First-principles data

## orthorhombic PbCd2SnS4 (Pmmm)
DFT (r2SCAN) results
a-axis length: 4.009 Å
b-axis length: 5.676 Å
lattice parameter c: 8.047 Å
volumetric mass density: 6.159 g/cm^3
mean nearest-neighbour distance: 2.819 Å

## tetragonal TaV7 (I4/mmm)
DFT (r2SCAN) results
a-axis length: 4.276 Å
lattice parameter c: 12.16 Å
volumetric mass density: 8.028 g/cm^3
mean nearest-neighbour distance: 2.598 Å
d_min(Ta–first shell): 2.660 Å
largest Ta–ligand distance in the first coordination shell: 2.660 Å

## rhombohedral Cu3Se2 (R32), at p = 12 GPa
DFT (r2SCAN) results
a-axis length: 6.050 Å
lattice parameter c: 7.086 Å
volumetric mass density: 7.731 g/cm^3
mean nearest-neighbour distance: 2.377 Å
d_min(Cu–first shell): 2.377 Å
largest Cu–ligand distance in the first coordination shell: 2.552 Å
observed: Cu3Se2 (umangite, P-421m) at ambient pressure: density 6.604 g/cm³ (X-ray density)

## cubic Rh4Ni3PtGe4 (P-43m), at p = 3 GPa
DFT (r2SCAN) results
a-axis length: 5.587 Å
volumetric mass density: 10.22 g/cm^3
mean nearest-neighbour distance: 2.405 Å
d_min(Pt–first shell): 2.463 Å
largest Pt–ligand distance in the first coordination shell: 2.463 Å
relative volume change: -1.522 %

## Cu7Sn3 (C2/m), -1.5% uniaxial strain along [001]
DFT (r2SCAN) results
a-axis length: 14.44 Å
b-axis length: 3.917 Å
lattice parameter c: 5.364 Å
volumetric mass density: 8.959 g/cm^3
mean nearest-neighbour distance: 2.650 Å
d_min(Sn–first shell): 2.622 Å

## cubic LuNi7O12 (Im-3)
DFT (r2SCAN) results
a-axis length: 7.137 Å
volumetric mass density: 7.104 g/cm^3
mean nearest-neighbour distance: 1.901 Å

## rhombohedral In2Se3 (R-3m), at p = 2 GPa
DFT (r2SCAN) results
a-axis length: 4.009 Å
lattice parameter c: 25.86 Å
volumetric mass density: 6.458 g/cm^3
mean nearest-neighbour distance: 2.787 Å
average of the 3 shortest interatomic distances from the In site: 2.753 Å
observed: In2Se3 (hexagonal) at ambient pressure: density 5.8 g/cm³ (298 K); In2Se3 (α (rhombohedral, R), R-3m) at ambient pressure: a = 4.025, c = 28.762 Å

## monoclinic GaInAl2N4 (C2/m), +0.75% strain applied along the [001] axis
hybrid DFT (HSE06) results
a-axis length: 9.974 Å
b-axis length: 2.985 Å
lattice parameter c: 5.261 Å
volumetric mass density: 6.336 g/cm^3
mean nearest-neighbour distance: 2.055 Å
d_min(Al–first shell): 2.008 Å

## orthorhombic NbAu5 (Cmmm)
DFT (r2SCAN) results
a-axis length: 4.393 Å
b-axis length: 11.98 Å
lattice parameter c: 4.023 Å
volumetric mass density: 16.90 g/cm^3
mean nearest-neighbour distance: 2.808 Å
d_min(Nb–first shell): 2.808 Å

## rhombohedral In4GaP4Bi (R3m), (0001) in-plane biaxial strain of -2%
DFT (r2SCAN) results
a-axis length: 4.127 Å
lattice parameter c: 53.23 Å
volumetric mass density: 5.467 g/cm^3
mean nearest-neighbour distance: 2.522 Å
d_min(P–first shell): 2.370 Å
largest P–ligand distance in the first coordination shell: 2.570 Å

## monoclinic Y4Co2Sn5 (C2/m), (010) in-plane biaxial strain of -1%
DFT (r2SCAN) results
a-axis length: 13.67 Å
b-axis length: 4.460 Å
lattice parameter c: 10.47 Å
volumetric mass density: 7.035 g/cm^3
mean nearest-neighbour distance: 2.734 Å
d_min(Y–first shell): 3.053 Å

## B20 MnSi (P2_13)
DFT (r2SCAN) results
a-axis length: 4.556 Å
volumetric mass density: 5.830 g/cm^3
mean nearest-neighbour distance: 2.319 Å
observed: a = 4.557 Å (cubic), density 5.9 g/cm³ (cubic)

## cubic LaMn7O12 (Im-3), at p = 8 GPa
DFT (r2SCAN) results
a-axis length: 7.373 Å
volumetric mass density: 5.928 g/cm^3
mean nearest-neighbour distance: 1.967 Å
d_min(La–first shell): 2.625 Å
largest La–ligand distance in the first coordination shell: 2.625 Å
relative volume change: -3.516 %

## orthorhombic Ge2SeTe (Pmn2_1)
r2SCAN+rVV10 results
a-axis length: 3.971 Å
b-axis length: 11.31 Å
lattice parameter c: 4.638 Å
volumetric mass density: 5.609 g/cm^3
mean nearest-neighbour distance: 2.640 Å

## rhombohedral GaS (R-3m)
HSE06+D3 results
a-axis length: 3.593 Å
lattice parameter c: 23.72 Å
volumetric mass density: 3.824 g/cm^3
mean nearest-neighbour distance: 2.330 Å
d_min(S–first shell): 2.330 Å
largest S–ligand distance in the first coordination shell: 2.330 Å
observed: a = 3.605, c = 23.45 Å (3-layer polytype, powder X-ray diffraction); GaS (hexagonal (lamellar), P63/mmc): density 3.86 g/cm³

## triclinic CH3N3O2Se (P-1), at p = 6 GPa
r2SCAN+D3(BJ) results
a-axis length: 5.378 Å
b-axis length: 5.668 Å
lattice parameter c: 7.051 Å
volumetric mass density: 2.925 g/cm^3
mean nearest-neighbour distance: 1.263 Å
d_min(N–first shell): 1.125 Å

## orthorhombic Ag4Co (Ibam), -0.75% strain applied along the [100] axis
DFT (PBEsol) results
a-axis length: 5.429 Å
b-axis length: 12.48 Å
lattice parameter c: 4.670 Å
volumetric mass density: 10.29 g/cm^3
mean nearest-neighbour distance: 2.588 Å
d_min(Ag–first shell): 2.588 Å

## orthorhombic K2TlPO4 (Imm2)
hybrid DFT (HSE06) results
a-axis length: 5.716 Å
b-axis length: 8.182 Å
lattice parameter c: 6.063 Å
volumetric mass density: 4.422 g/cm^3
mean nearest-neighbour distance: 1.929 Å

## In3GaTeS3 (Pm), +0.5% biaxial strain in the (001) plane
DFT (r2SCAN) results
a-axis length: 4.906 Å
b-axis length: 4.022 Å
lattice parameter c: 10.67 Å
volumetric mass density: 5.032 g/cm^3
mean nearest-neighbour distance: 2.515 Å
d_min(Ga–first shell): 2.327 Å

## trigonal In4Al2NAs5 (P3m1)
DFT (r2SCAN) results
a-axis length: 4.087 Å
lattice parameter c: 20.09 Å
volumetric mass density: 5.154 g/cm^3
mean nearest-neighbour distance: 2.409 Å
d_min(In–first shell): 2.416 Å
largest In–ligand distance in the first coordination shell: 2.649 Å

## trigonal Cr2TaWN4 (P3m1)
DFT (r2SCAN) results
a-axis length: 3.152 Å
lattice parameter c: 10.46 Å
volumetric mass density: 9.685 g/cm^3
mean nearest-neighbour distance: 1.916 Å

## B2 CoAl (Pm-3m)
DFT (r2SCAN) results
a-axis length: 2.823 Å
volumetric mass density: 6.340 g/cm^3
mean nearest-neighbour distance: 2.445 Å
observed: a = 2.86 Å, density 6.04 g/cm³ (cubic, theoretical density)

## tetragonal CaFe2C2 (I4/mmm), at p = 6 GPa
DFT (r2SCAN) results
a-axis length: 3.432 Å
lattice parameter c: 9.564 Å
volumetric mass density: 5.182 g/cm^3
mean nearest-neighbour distance: 2.093 Å
d_min(Ca–first shell): 2.907 Å
largest Ca–ligand distance in the first coordination shell: 3.432 Å

## orthorhombic Fe3Co (Immm)
DFT (r2SCAN) results
a-axis length: 2.833 Å
b-axis length: 4.011 Å
lattice parameter c: 8.087 Å
volumetric mass density: 8.183 g/cm^3
mean nearest-neighbour distance: 2.444 Å